Measurements on BaZrO3 (Pm-3m) find a volume of 14.73 Å³/atom (diffraction). r²SCAN+D3(BJ)-ATM gives BaZrO3 (I4/mcm) a mean atomic volume of 14.8 Å³/atom. r²SCAN gives CrN₃NbW (P3m1) (remark: not the ground state; doubtful) a mean atomic volume of 9.8 Å³/atom. HSE06 predicts that NaNbO₄Rb₂ (I4̄2m) (remark: doubtful) has a harmonic average of the effective mass of holes over crystal directions of 2.752 m_e. PBEsol gives YSc2InN4 (I-4m2) a mean atomic volume of 12.3 Å³/atom. r²SCAN+rVV10 gives Cd₂STe (R3̄m) (at a pressure of 2 GPa) a lowest q = 0 optical phonon frequency ν_opt (minus sign if imaginary) of 65.85 cm^-1. PBEsol predicts that TiNiSi4 (R-3m) (remark: without LO-TO splitting) has a maximum zone-center phonon frequency (no LO-TO splitting) of 419 cm^-1. r²SCAN gives Sc₂SeTe (R3m) a calculated E_g of 0.00 eV. optB88-vdW predicts that NV₃ (P6₃22) (fixed Co₃N cell) has a density of electronic states g(E) within roughly 0.2 eV on either side of the Fermi level of 0.982 states/eV per atom. HSE06+D3(BJ) gives MoS₂SeTeZr (P1) a calculated E_g of 0.00 eV. r²SCAN+SOC gives CVW (P31m) (fixed TiWC cell) a density of electronic states g(E) within roughly 0.2 eV on either side of the Fermi level of 0.550 states/eV per atom. r²SCAN predicts that C₂GaHf₄Se (P6̄m2) has a mean atomic volume of 16.0 Å³/atom. PBEsol predicts that In2Ga2PAs3 (P3m1) (+1.2% uniaxial strain along [0001]) (remark: without LO-TO splitting) has a maximum zone-center phonon frequency (no LO-TO splitting) of 315 cm^-1. r²SCAN gives C₆HfTa₂W₃ (P4/mmm) (fixed HfTa₂Nb₃C₆ cell) a density of electronic states g(E) within roughly 0.4 eV on either side of the Fermi level of 0.400 states/eV per atom. PBEsol gives CGa₂S (P4̄m2) (remark: doubtful: two programs disagree under PBEsol) a mean atomic volume of 15.6 Å³/atom. Measurements on unstrained BeO (P63mc) find a band gap of 10.6 eV. WC predicts that beta-BeO (uniaxial strain ∥ [110]: -2%) has a calculated E_g of 7.31 eV. PBEsol predicts that S₂SeTe₂Zn₅ (C2/m) (remark: without LO-TO splitting) has a maximum zone-center phonon frequency (no LO-TO splitting) of 249 cm^-1. r²SCAN predicts that Ti₂Zn₃Zr (P4/mmm) (fixed Ti₂NbZn₃ cell) has a density of electronic states g(E) within roughly 0.2 eV on either side of the Fermi level of 0.859 states/eV per atom, a Drude plasma energy ħω_p averaged over directions of 4.983 eV, an ab-plane unscreened plasma frequency of 5.487 eV, a c-axis Drude plasma frequency of 3.778 eV, a mean ρ_0 × λ over crystal directions of 8.841 10⁻¹⁶ Ω m² and a product of resistivity and electron mean free path in the ab plane of 7.028 10⁻¹⁶ Ω m². PBEsol gives CaIrO3-type MgO₃Si (uniaxial strain ∥ [010]: -1%) a strain energy per atom of 0.981 meV/atom and a uniaxial stress (+ tensile, − compressive) of -3.847 GPa. PET-OMat-S+D3(BJ) (machine-learned potential) predicts that Lu₂MgO₄ (Fd3̄m) has a lowest q = 0 optical phonon frequency ν_opt (minus sign if imaginary) of 54.18 cm^-1, a direction-averaged lattice contribution to the thermal conductivity at 300 K of 14.94 W/mK and an average lattice thermal conductivity of the isotopically pure crystal at 300 K of 14.97 W/mK. r²SCAN gives AuCsKP (Ama2) an electron effective mass m* of 0.66 m_e. LDA predicts that Cd2HfO4 (C2/m) (+1.5% biaxial strain in the (001) plane) has a strain energy per atom of 2.383 meV/atom and an average in-plane stress (tensile positive) of 2.164 GPa. PET-MAD-S 1.6+D3(BJ) (machine-learned potential) predicts that Ga₆In₂SSe₇ (P3m1) has a Hill-averaged shear modulus G_H of 19.48 GPa, a Hill Young's modulus E_H of 49.02 GPa, an elastic tensor component C11 of 91.65 GPa, an elastic tensor component C12 of 26.23 GPa, an elastic tensor component C13 of 11.00 GPa and an elastic tensor component C33 of 46.31 GPa. r²SCAN predicts that BaCaO₆RaW (F4̄3m) has a D_calc of 7.510 g/cm^3, an average distance from each atom to its closest neighbor of 2.178 Å, an a of 8.455 Å and a mean distance between the tungsten site and the 6 closest atoms of 1.928 Å. PBEsol gives Mg4Pd2GaAl (P-6m2) a formation enthalpy of -0.50 eV atom⁻¹.